First-principles data

orthorhombic lead monoxide (PbO) (Pmn21)
functional: rev-vdW-DF2
lattice constant a: 3.528 Å
lattice constant b: 6.056 Å
lattice constant c: 3.571 Å
density: 9.716 g/cm³
mean distance to the nearest neighbour: 2.250 Å
shortest distance from Pb to its first shell of neighbours: 2.250 Å
measured: PbO (phase not stated): density = 9.13 g/cm³

rhombohedral YbZnS2 (R-3m), P = 4 GPa
functional: PBE
remark: 4f levels left out
hole mass (harmonic mean over directions): 0.539 m_e

trigonal lithium zirconium nitride (Li2ZrN2) (P-3m1)
functional: MS2
lowest optical phonon at the zone centre (negative if imaginary): 193.7 cm⁻¹

cubic Li3Cu (Pm-3m), constrained to the Au3Cu lattice
functional: PBE
density of states within about 0.2 eV of the Fermi level: 0.386 states/eV per atom
mean Fermi velocity: 6.136 10⁵ m/s
Drude plasma energy (mean over directions): 5.652 eV
resistivity times mean free path, ρλ (mean over directions): 11.87 10⁻¹⁶ Ω m²

hexagonal MgZn2O3 (P63mc), biaxial ε∥ = +3%, (10-10) plane
functional: CHGNet 0.3.0 (machine-learned potential)
energy relative to the unstrained cell: 10.07 meV/atom
mean in-plane stress, positive in tension: 4.400 GPa

monoclinic ZrW2Mo (P2/m)
functional: PBE
shortest distance from Zr to its first shell of neighbours: 2.780 Å
longest distance from Zr to its first shell of neighbours: 2.842 Å

trigonal VPbSSe3 (P3m1)
functional: r2SCAN+rVV10
remark: doubtful: it includes the strain energy of another functional's geometry
formation energy: -0.41 eV per atom

trigonal lanthanum titanium trioxide (LaTiO3) (P3m1)
functional: PBE
density: 5.774 g/cm³
mean distance to the nearest neighbour: 2.170 Å
lattice constant a: 3.658 Å
lattice constant c: 5.826 Å
mean distance from the Ti site to its 4 nearest neighbours: 2.079 Å

orthorhombic HgCrO2 (Pnma)
functional: PBE+U
lattice constant a: 11.34 Å
lattice constant b: 2.988 Å
lattice constant c: 6.820 Å

TaNb2P3 (I4/mmm)
functional: PBEsol
density of states within about 0.2 eV of the Fermi level: 0.767 states/eV per atom

monoclinic Y2HfGeO7 (Cm)
functional: MACE-MPA-0 (machine-learned potential)
lowest optical phonon at the zone centre (negative if imaginary): 93.93 cm⁻¹

W2Te3S, nanosheet
functional: PBEsol
calculated band gap: 1.23 eV

CaFeSi2O6 hedenbergite
functional: PBEsol
shortest distance from O to its first shell of neighbours: 1.599 Å
longest distance from O to its first shell of neighbours: 1.693 Å

rhombohedral HfZr2Nb2N5 (R3m), biaxial ε∥ = +0.8%, (0001) plane
functional: PBE
volume: 11.6 Å³ per atom

orthorhombic Al2GaBNSb3 (Amm2)
functional: PBEsol
calculated band gap: 0.00 eV

TlBiTe2 (R-3m)
functional: SevenNet-0 (machine-learned potential)
volume: 36.4 Å³ per atom

rhombohedral Ru4Ge3Si (R3)
functional: PET-MAD-S 1.6+D3(BJ) (machine-learned potential)
formation energy: -0.38 eV per atom

orthorhombic RuRhCo2Al4 (Pmm2), ε_[001] = +1%, uniaxial
functional: MACE-MPA-0 (machine-learned potential)
energy relative to the unstrained cell: 1.137 meV/atom
uniaxial stress, positive in tension: 2.884 GPa

MnCuAs (Pmm2)
functional: PBEsol
net magnetic moment: 0.95 μB per atom

hexagonal InGaSSe (P-6m2), biaxial ε∥ = -1.5%, (0001) plane
functional: PBE+D3(BJ)
energy relative to the unstrained cell: 3.539 meV/atom
mean in-plane stress, positive in tension: -1.532 GPa

dhcp Al (P63/mmc)
functional: PBE
remark: without LO-TO splitting
highest zone-center phonon frequency: 314 cm⁻¹

trigonal Zr2SSe2Te (P3m1)
functional: rev-vdW-DF2
density of states within about 0.4 eV of the Fermi level: 0.476 states/eV per atom

Sc2Ta2Al3GaSi4 (C2), -3% biaxial strain in the (001) plane, other dimensions held
functional: PBE
mean distance to the nearest neighbour: 2.616 Å
shortest distance from Ga to its first shell of neighbours: 2.631 Å
longest distance from Ga to its first shell of neighbours: 3.349 Å

LiNbO3 (Pnma)
functional: PBEsol
volume: 10.5 Å³ per atom
measured: LiNbO3 (R3c): volume = 10.55 Å³/atom (diffraction)

monoclinic Ti2GeO6 (C2)
functional: MACE-MPA-0+D3(BJ) (machine-learned potential)
volume: 16.6 Å³ per atom

rhombohedral AlIn2GaO6 (R3)
functional: PBE
remark: doubtful
hole mass (harmonic mean over directions): 2.015 m_e

tetragonal CdZn5Sb4 (P-42m)
functional: SevenNet-0 (machine-learned potential)
formation energy: 0.07 eV per atom

monoclinic Pt5Pd2NiSi8 (Pm)
functional: PBE
lattice constant a: 5.994 Å
lattice constant b: 3.570 Å
lattice constant c: 11.16 Å
density: 10.23 g/cm³
mean distance to the nearest neighbour: 2.418 Å
β of the conventional cell: 90.02 °

triclinic MgH4As2O8 (P-1)
functional: PBE
volume: 12.4 Å³ per atom

monoclinic In3Al3PAs5 (Cm), ε_[001] = -3%, uniaxial
functional: PET-MAD-S 1.6 (machine-learned potential)
volume: 24.7 Å³ per atom

Cd3S2Se (P2/m)
functional: PBEsol
density: 6.495 g/cm³
mean distance to the nearest neighbour: 2.709 Å
lattice constant a: 6.706 Å
lattice constant b: 3.862 Å
lattice constant c: 9.483 Å
β of the conventional cell: 90.01 °

1T-SnSSe
functional: optB88-vdW
calculated band gap: 0.58 eV
measured: SnSSe (alloy, P-3m1): band gap = 1.59 eV (nanostructure, diffuse reflectance)